Simulation summary

La2NiO6V (R-3, rhombohedral), pressure: 3 GPa | PBEsol | net magnetization 0.10 μB per atom
Al2Au3GaZn3Zr3 (P-1, triclinic) | PET-OMat-S (machine-learned potential) | isotropic shear modulus μ (Hill approximation) 42.41 GPa | aggregate Young's modulus Y (VRH) 112.7 GPa | Poisson's ratio νH in the Hill approximation 0.328 | vL (polycrystal) 4.230 km/s | speed of sound (shear waves, polycrystal) 2.140 km/s | Debye temperature from elastic wave velocities 274.1 K
CaClCsO6Sr (R3, rhombohedral) | LDA (remark: doubtful) | orientationally averaged effective hole mass (harmonic average) 4.891 mₑ
Al2CaTe4 (I422, tetragonal), +3% (110) biaxial strain | LMBJ | orientationally averaged effective hole mass (harmonic average) 0.602 mₑ
BiLu2N (P4/nmm, tetragonal), pressure: 8 GPa | r2SCAN | average volume per atom 20.1 Å³/atom
BiIn5Se4 (Immm, orthorhombic) | PET-OMat-S (machine-learned potential) | average volume per atom 27.4 Å³/atom
CuIn5S4Se4 (P-42m, tetragonal) | r2SCAN | isotropic shear modulus μ (Hill approximation) 18.49 GPa | aggregate Young's modulus Y (VRH) 47.38 GPa | elastic stiffness constant C11 51.06 GPa | elastic stiffness constant C12 32.92 GPa | elastic stiffness constant C13 27.10 GPa
CsFeMnO6 (P-31m, trigonal) | PBEsol (remark: not the ground state; doubtful) | ΔEf -1.32 eV/atom
Pd (Fm-3m, cubic), -1.5% (111) biaxial strain | PBEsol | density of states N(E) averaged over approximately EF ± 0.2 eV 2.138 states/eV per atom | average Fermi velocity 3.074 10⁵ m/s | total energy per atom referenced to zero strain 6.028 meV/atom | average in-plane stress (tensile positive) -5.061 GPa
alpha-PbO2-type GeO2 (Pbcn, orthorhombic) | PBEsol | average volume per atom 9.2 Å³/atom; vs experimental value: GeO2 (P42/mnm): volume = 9.20 Å³/atom (diffraction)
ClCs2I3Sr (Immm, orthorhombic) | PBEsol (remark: doubtful) | orientationally averaged effective hole mass (harmonic average) 1.651 mₑ
CoNbRu2 (Pmm2, orthorhombic) | SevenNet-l3i5 (machine-learned potential) | bulk modulus 242 GPa
Y2C3N6 (C2/m) | PET-MAD-S 1.6 (machine-learned potential) | average volume per atom 12.8 Å³/atom
NiPt3 (P4/nmm, tetragonal) | MS2 (remark: doubtful: it includes the strain energy of another functional's geometry) | ΔEf -0.04 eV/atom
GaMgZn2 (Pmma, orthorhombic), uniaxial [001] strain of -1% | HSE12s+SOC | calculated band-gap energy 0.00 eV
ScBiRu2O6 (C2/m) | r2SCAN | average volume per atom 11.8 Å³/atom
C18H12F4 (P-1, triclinic), uniaxial [010] strain of -1% | Hartree-Fock | calculated smallest valence-to-conduction band gap at the same k-point 7.815 eV
C5H12O4 (I-4) | v2-sregTM | effective mass of electrons 0.84 mₑ
Co4MoNb (C2/m, monoclinic) | r2SCAN | net magnetization 0.86 μB per atom
Ag2Nb (P6/mmm, hexagonal), fixed NbCu2 cell | HSE06 | elastic stiffness constant C13 211.3 GPa | elastic stiffness constant C33 772.0 GPa | elastic stiffness constant C44 93.17 GPa | Poisson's ratio νH in the Hill approximation 0.333 | vL (polycrystal) 6.970 km/s | speed of sound (shear waves, polycrystal) 3.486 km/s
Bi2O8SbTa (P2/c, monoclinic) | SCAN+rVV10 | orientationally averaged effective hole mass (harmonic average) 0.946 mₑ
FeInO4 (I41md, tetragonal) | PBEsol | net magnetization 0.00 μB per atom
Al5Ni3Pt2 (P2/m, monoclinic) | PBEsol | density of states N(E) averaged over approximately EF ± 0.2 eV 0.354 states/eV per atom
Al3Ca4Rh (Pmm2, orthorhombic), fixed Ca4RhGa3 cell | r2SCAN | mean nearest-neighbour distance 2.798 angstrom | mean distance between the aluminum site and the 2 closest atoms 2.538 angstrom
BiGaNb6 (Pm-3, cubic) | PET-MAD-S 1.6 (machine-learned potential) (remark: without LO-TO splitting) | top zone-centre optical mode 221 1/cm
AuNi2Ti (P4/mmm, tetragonal) | r2SCAN | bulk modulus 195 GPa
Cr2Ga2SeS5 (Cm), no spin | HSE06 | calculated band-gap energy 0.00 eV
HfZr2Pd4As4 (Pm) | mBEEF (remark: doubtful: it includes the strain energy of another functional's geometry) | ΔEf -0.97 eV/atom
AuTiZn2 (P4/mmm, tetragonal) | MACE-MPA-0 (machine-learned potential) | bulk modulus 118 GPa
B2Fe3Tl2 (Cmmm, orthorhombic) | SCAN+rVV10 (remark: doubtful: it includes the strain energy of another functional's geometry) | ΔEf 0.28 eV/atom
Al4V (Im-3m, cubic) | r2SCAN (remark: doubtful) | density of states N(E) averaged over approximately EF ± 0.2 eV 0.560 states/eV per atom
MgTe3Zn2 (P-3m1, trigonal) | PBEsol | density of states N(E) averaged over approximately EF ± 0.4 eV 0.372 states/eV per atom